According to DFT-PBEsol, Al(Sn) in SnGeSiN4 (space group I212121) (sublattice concentration 1/4) has a lattice parameter a of 6.741 Å, a b of 6.926 Å, a lattice parameter c of 6.920 Å, a ⟨dNN⟩ (dopant site, 4-fold coordination) of 1.882 Å and a ΔV_atom/V_atom of -2.052 %.
At the DFT-PBE level, Fe2CoPt2Ni3 (space group C2/m) shows a lattice parameter a of 8.986 Å, a b of 5.278 Å, a lattice parameter c of 5.170 Å, a ρ of 12.18 g/cm³, a mean nearest-neighbour distance of 2.585 Å and a conventional unit-cell parameter β of 125.0 °.
According to DFT-PBE, Sn(Zn) (site 6 of 7) in Ag3Zn7 (space group P3m1) (14.3% Sn substitution) has a lattice parameter a of 3.020 Å, a lattice parameter c of 22.10 Å, a ⟨dNN⟩ (dopant site, 12-fold coordination) of 3.066 Å and a ΔV_atom/V_atom of 10.00 %.
At the DFT-PBEsol level, VTaGeSi3 (space group P4mm) shows a lattice parameter a of 3.221 Å, a lattice parameter c of 8.048 Å, a ρ of 7.731 g/cm³, a mean nearest-neighbour distance of 2.595 Å and an average distance from V to its 10 nearest neighbors of 2.615 Å.
At the DFT-PBE level, Nb substituting for Zr (site 1 of 2) in HfZr3O8 (space group P-4m2) (1 in 12) shows a lattice parameter a of 3.615 Å, a lattice parameter c of 10.54 Å, a ⟨dNN⟩ (dopant site, 4-fold coordination) of 2.006 Å and a ΔV_atom/V_atom of -0.272 %.
At the DFT-PBEsol level, wurtzite ZnSe (space group P63mc) shows a lattice parameter a of 3.979 Å, a lattice parameter c of 6.540 Å, a ρ of 5.345 g/cm³, a mean nearest-neighbour distance of 2.441 Å and a minimum distance between any two atoms of 2.441 Å. Experimentally, ZnSe (P63mc) has a = 4 Å (wurtzite, metastable phase) and a density of 5.26 g/cm³ (wurtzite, 300 K).
According to DFT-PBE, 2H delafossite CuGaO2 has a lattice parameter a of 3.015 Å and a lattice parameter c of 11.55 Å.
At the DFT-PBEsol level, YGaAl6N8 (space group Pm) shows a lattice parameter a of 5.548 Å, a b of 3.192 Å and a lattice parameter c of 10.29 Å.
At the DFT-PBE level, an ultrathin sheet of Bi2Sb4Se6Te3 shows a lattice parameter a of 4.187 Å, a b of 11.09 Å and an out-of-plane distance between the outermost atoms of 7.279 Å.
At the DFT-PBEsol level, TiW3Al2C2 (space group P-3m1) shows a lattice parameter a of 2.990 Å and a lattice parameter c of 27.05 Å.
According to DFT-PBEsol, AuAl (space group Pnma) has a lattice parameter a of 6.181 Å, a b of 3.527 Å, a lattice parameter c of 6.292 Å, a ρ of 10.85 g/cm³, a mean nearest-neighbour distance of 2.597 Å and a minimum distance between any two atoms of 2.597 Å. Experimentally, AuAl (monoclinic B31, P21/m) has a density of 10.7 g/cm³.
According to DFT-PBEsol, eta-carbide W3Mn3C has a lattice parameter a of 11.01 Å.
At the DFT-PBE level, Si(Ge) (site 2 of 2) in HfZrGe2O8 (space group I-4) (sublattice concentration 1/4) shows a lattice parameter a of 4.871 Å, a lattice parameter c of 10.65 Å, a ⟨dNN⟩ (dopant site, 4-fold coordination) of 1.680 Å and a ΔV_atom/V_atom of -1.523 %.
According to DFT-PBEsol, CsMn2P2 (space group I4/mmm) has a lattice parameter a of 3.753 Å, a lattice parameter c of 14.47 Å, a ρ of 4.964 g/cm³, a mean nearest-neighbour distance of 2.510 Å and a minimum distance between any two atoms of 2.246 Å. As measured, it has a = 4.098, c = 14.215 Å (diffraction).
At the PBE+D3(BJ) level, Al substituting for Sn (next to 6 Se) in TiSn3S4Se4 (space group P3m1) (1 in 9) shows a lattice parameter a of 3.656 Å, a lattice parameter c of 23.36 Å, a ⟨dNN⟩ (dopant site, 6-fold coordination) of 2.560 Å and a ΔV_atom/V_atom of -2.333 %.
According to DFT (LDA), Nb(Ta) (4-fold site) in alpha-Ta5Si3 (10% Nb substitution) has a lattice parameter a of 6.464 Å, a lattice parameter c of 11.75 Å, a ⟨dNN⟩ (dopant site, 4-fold coordination) of 2.531 Å and a ΔV_atom/V_atom of 0.106 %.